Calculated properties

- Mn2 Ni1 O6 Sn1 (space group R3): MACE-MPA-0 (machine-learned potential) volume 11.1 Å³ per atom
- GeSi2O6 (space group C222), +0.75% biaxial strain in the (001) plane: DFT (PBE) volume 14.9 Å³ per atom
- Li2 Na2 Se3 Te1 (space group P3m1): r2SCAN+D4 (remark: doubtful: it includes the strain energy of another functional's geometry) energy of formation -0.94 eV per atom
- hexagonal yttrium orthoaluminate (space group P63/mmc): GW (G0W0 from PBE) calculated band gap 5.58 eV
- Li2 Nb1 O6 Ta1 (space group R3), +0.5% biaxial strain in the (11-20) plane: HSE06@PBE calculated smallest direct gap 5.441 eV
- Ag5 Cu1 Sn6 (space group P-3m1), -1.5% biaxial strain in the (0001) plane, other dimensions held: PBE+D3(BJ) density of states within about 0.4 eV of the Fermi level 0.344 states/eV per atom, mean in-plane stress, positive in tension -2.826 GPa
- Mo1 S4 W1 (space group P-6m2): DFT (PBE) calculated smallest direct gap 1.547 eV [experiment: Mo0.5W0.5S2 (alloy, 2H, P63/mmc): smallest direct gap = 1.94 eV (80 K, reflectance spectroscopy)]
- S3 Se1 Te2 Zn6 (space group P3m1): Stillinger-Weber (force field) elastic constant C44 26.91 GPa
- cuprite (copper(I) oxide), -3% uniaxial strain along [111]: DFT (PBE) energy relative to the unstrained cell 0.016 meV/atom, uniaxial stress, positive in tension -0.235 GPa
- InGaSeTe (space group P-6m2), +2.4% uniaxial strain along [11-20]: PBE+D3(BJ) lattice constant c 16.58 Å, density 5.427 g/cm³, mean distance to the nearest neighbour 2.647 Å, shortest distance from Se to its first shell of neighbours 2.554 Å, longest distance from Se to its first shell of neighbours 2.581 Å, mean transverse strain -0.610 %
- O3 Te3 W2 (space group Cmm2): DFT (PBE) (remark: doubtful: it includes the strain energy of another functional's geometry) energy of formation -0.80 eV per atom
- silicon dioxide (space group Cmcm): DFT-LDA volume 17.6 Å³ per atom [experiment: SiO2 (P3221): volume = 12.58 Å³/atom (298 K, diffraction)]
- Cu1 Ga1 O6 Ti2 (space group R3), +1.6% uniaxial strain along [1-100], other dimensions held: SevenNet-0 (machine-learned potential) energy relative to the unstrained cell 2.403 meV/atom, uniaxial stress, positive in tension 4.493 GPa
- NaLiSe2 (space group P63/mmc): DFT (PBEsol) energy of formation -0.81 eV per atom
- Hf1 O6 Sr2 Zr1 (space group P4/mmm): DFT (r2SCAN) mean electron mass 0.51 electron masses
- O4 Si1 Sn1 (space group P21), -1.5% uniaxial strain along [001]: DFT (PBEsol) volume 17.9 Å³ per atom